Simulation summary

formula  symmetry  case  method  calculated energy gap [eV]  experiment
orthorhombic NiSi  Pnma  biaxial ε∥ = -3%, (010) plane  LDA  0.00  unstrained NiSi (Pnma): band gap = 0 eV (a metal, no gap)